DFT results

Compound	Symmetry	System	Functional	Remark	Result	experimental value
ScAlO3	C2/m	-	MACE-MPA-0+D3(BJ) (machine-learned potential)	-	mean atomic volume 11.3 A^3/atom	ScAlO3 (Pnma): volume 9.30 Å³/atom (293 K, diffraction)
ReSTe	#216	(001) facet, 5.1 Å film	DFT (r2SCAN)	-	workfunction 4.88 eV	-
ordered Hg0.5Zn0.5S	#8	Se-for-S substitution (site 3 of 6), 1 in 18	DFT (r2SCAN)	-	computed widest band gap in the vicinity of the Fermi level 0.864 eV; computed gap between the highest occupied and lowest unoccupied levels 0.864 eV	-
Hf2CSn MAX phase	-	neutral antisite Hf on the Sn sublattice, 32-atom cell, from the pure elements	r2SCAN+rVV10	doubtful: it includes the strain energy of another functional's geometry	formation enthalpy 1.68 eV	-
AgCuPdSn	Pmn21	(100) surface, 6.8 Å film	MS2	-	density of states N(E) averaged over approximately E_F ± 0.2 eV 0.513 states/eV per atom	-
LaNi2As2	I4/mmm	(101) surface, 11.4 Å film	DFT (PBEsol)	-	density of states N(E) averaged over approximately E_F ± 0.2 eV 0.717 states/eV per atom	-
VSe2 (vanadium diselenide)	#164	neutral vanadium vacancy, under +1.5% of biaxial strain in the (0001) plane, 24-atom cell	DFT (r2SCAN)	-	density of states N(E) averaged over approximately E_F ± 0.4 eV 0.542 states/eV per atom; spin polarisation near the Fermi level 18.60 %; net μ_spin per cell 2.765 μ_B; maximum site-projected spin moment 1.159 μ_B	-
ordered In0.5Ga0.5Se	#10	-	TPSS	-	computed bandgap 0.00 eV	-
MnCo	Pm-3m	(110) surface, 4.0 Å film	PET-OMat-S (machine-learned potential)	-	specific surface energy 2.50 J/m2	-
delafossite CuScO2	R-3m	(10-10) surface, 5.5 Å film	DFT (PBEsol)	-	valence band maximum below the vacuum level 5.33 eV	-
Ga2AlPAs2	#119	(100) facet, 7.9 Å film	revPBE+D3	-	valence band maximum below the vacuum level 5.03 eV	-
CoPdSi2	P21	-	PW91	-	density of states N(E) averaged over approximately E_F ± 0.2 eV 0.420 states/eV per atom	-